Calculated properties

Compound  Symmetry  Case  Method  Result  measured
InNbS2Se2  Pm  -0.75% uniaxial strain along [001]  PBE+D3(BJ)  lattice constant a 5.804 Å; lattice constant b 3.573 Å; lattice constant c 6.603 Å; density 5.215 g/cm³; mean distance to the nearest neighbour 2.520 Å; shortest distance from Se to its first shell of neighbours 2.645 Å  -
calcite-type GaBO3  R-3c  +2.4% biaxial strain in the (0001) plane  r2SCAN  lattice constant a 4.692 Å; lattice constant c 13.96 Å; density 4.811 g/cm³; mean distance to the nearest neighbour 1.517 Å; shortest distance from Ga to its first shell of neighbours 2.025 Å; longest distance from Ga to its first shell of neighbours 2.025 Å  unstrained GaBO3 (R-3c): a = 4.566, c = 14.176 Å (100 K, diffraction)
hexagonal CoNi4Cu5  P-6m2, #187  biaxial ε∥ = -3%, (0001) plane  PBEsol  lattice constant a 2.392 Å; lattice constant c 20.93 Å; density 9.792 g/cm³; mean distance to the nearest neighbour 2.392 Å; shortest distance from Cu to its first shell of neighbours 2.392 Å; longest distance from Cu to its first shell of neighbours 2.528 Å  -
K2PtC2  P-3m1  +1.5% biaxial strain in the (11-20) plane  PBEsol  lattice constant a 5.125 Å; lattice constant c 5.260 Å; density 4.181 g/cm³; mean distance to the nearest neighbour 2.103 Å; shortest distance from Pt to its first shell of neighbours 1.989 Å; longest distance from Pt to its first shell of neighbours 1.989 Å  unstrained K2PtC2 (P-3m1): a = 5.123 Å (298 K, neutron powder diffraction)
TaVS5  Pm  -  LDA  lattice constant a 4.545 Å; lattice constant b 4.112 Å; lattice constant c 7.286 Å; density 4.785 g/cm³; mean distance to the nearest neighbour 2.271 Å; β of the conventional cell 91.86 °  -
B2 LuAu  -  -  PBE  lattice constant a 3.526 Å; density 14.09 g/cm³; mean distance to the nearest neighbour 3.053 Å  a = 3.495 Å (CsCl type, 298 K)
tetragonal Zr4CAs4  I4/mmm, #139  at a pressure of 0.5 GPa  PBEsol  lattice constant a 4.633 Å; lattice constant c 21.49 Å; density 4.872 g/cm³; mean distance to the nearest neighbour 2.500 Å; shortest distance from As to its first shell of neighbours 2.585 Å; longest distance from As to its first shell of neighbours 2.827 Å  -
rhombohedral Sc2InAlO6  R3, #146  -  r2SCAN  lattice constant a 5.236 Å; lattice constant c 14.00 Å; density 4.911 g/cm³; mean distance to the nearest neighbour 1.979 Å; shortest distance from O to its first shell of neighbours 1.907 Å; longest distance from O to its first shell of neighbours 2.284 Å  -
orthorhombic Ba2ZrTiO6  Pmm2, #25  under uniaxial strain of +1.5% in the [001] direction  r2SCAN  lattice constant a 4.106 Å; lattice constant b 8.112 Å; lattice constant c 4.238 Å; density 5.996 g/cm³; mean distance to the nearest neighbour 2.145 Å; shortest distance from Ba to its first shell of neighbours 2.829 Å  -
trigonal In2Ga2SSe3  P3m1, #156  biaxial ε∥ = +3%, (0001) plane  PBE+D3(BJ)  lattice constant a 3.969 Å; lattice constant c 15.97 Å; density 4.863 g/cm³; mean distance to the nearest neighbour 2.567 Å; shortest distance from S to its first shell of neighbours 2.553 Å; longest distance from S to its first shell of neighbours 2.553 Å  -
monoclinic ordered In2S1.5Se1.5  P2/m, #10  -  r2SCAN+D3(BJ)  lattice constant a 6.707 Å; lattice constant b 3.877 Å; lattice constant c 9.344 Å; density 5.416 g/cm³; mean distance to the nearest neighbour 2.614 Å; β of the conventional cell 90.93 °  -
orthorhombic Al3PAs2  Imm2, #44  -  PBE  lattice constant a 4.004 Å; lattice constant b 12.01 Å; lattice constant c 5.656 Å; density 3.198 g/cm³; mean distance to the nearest neighbour 2.421 Å; shortest distance from P to its first shell of neighbours 2.391 Å  -